Calculated properties

crystal & space group & case & measured & method & remark & result \\
\hline
Na2MnFeF6 & C2/m & - & - & DFT (PBE) & not the ground state & density 3.561 g/cm³; mean distance to the nearest neighbour 2.148 Å; lattice constant a 10.45 Å; lattice constant b 3.178 Å; lattice constant c 7.606 Å; β of the conventional cell 90.46 ° \\
MgSnN$_{2}$ & P3m1 & - & - & PET-MAD-S 1.6 (machine-learned potential) & - & lowest optical phonon at the zone centre (negative if imaginary) 140.8 cm⁻¹ \\
CdCo$_{2}$SnO$_{6}$ & R3 & on the lattice of CdTi2SnO6 & - & DFT (PBEsol) & - & largest spin moment on one atom 2.645 μB \\
In$_{3}$AsSb$_{2}$ & Imm2 & at 2 GPa & - & DFT (PBEsol) & - & lowest optical phonon at the zone centre (negative if imaginary) 37.97 cm⁻¹ \\
YN & P63/mmc & started as NiAs type & YN (Fm-3m): smallest direct gap = 1.45 eV (powder, optical absorption edge) & DFT (PBEsol) & - & calculated smallest direct gap 0.175 eV \\
cubic perovskite BaZrO$_{3}$ & - & -1.2% uniaxial strain along [001] & unstrained BaZrO3 (cubic perovskite, Pm-3m): band gap = 5.3 eV & PBE0@PBE & - & calculated band gap 5.71 eV \\
ordered Sn$_{0.125}$Si$_{0.875}$ & P3m1 & +3.6% uniaxial strain along [0001] & - & DFT (r2SCAN) & - & lattice constant a 3.903 Å; lattice constant c 13.51 Å; density 2.937 g/cm³; mean distance to the nearest neighbour 2.413 Å; shortest distance from Si to its first shell of neighbours 2.395 Å; longest distance from Si to its first shell of neighbours 2.672 Å \\
ordered Mg$_{0.5}$Zn$_{0.5}$O & C2/m & +1% uniaxial strain along [010] & - & DFT (PBEsol) & - & static permittivity 17.3 \\
Mo3ReS6Se2 & Cm & -2.25% biaxial strain in the (100) plane & - & PBE+D3(BJ) & - & lattice constant a 25.28 Å; lattice constant b 3.088 Å; lattice constant c 5.387 Å; density 6.655 g/cm³; mean distance to the nearest neighbour 2.404 Å; shortest distance from Re to its first shell of neighbours 2.367 Å \\
ordered Ge$_{0.5}$Si$_{0.5}$O$_{2}$ & I4$_{1}$md & - & - & MS2 & doubtful: it includes the strain energy of another functional's geometry & energy of formation -2.14 eV per atom \\
ordered Sn$_{0.5}$Ge$_{0.5}$S & Pmn2$_{1}$ & at 8 GPa & - & DFT-LDA & without LO-TO splitting & top optical phonon 304 cm⁻¹ \\
Ga4 S2 Se1 Te1 & Fmm2, no. 42 & [001] axis strained uniaxially by -1% & - & PET-OMAD-S (machine-learned potential) & - & energy relative to the unstrained cell 0.111 meV/atom; uniaxial stress, positive in tension -0.209 GPa \\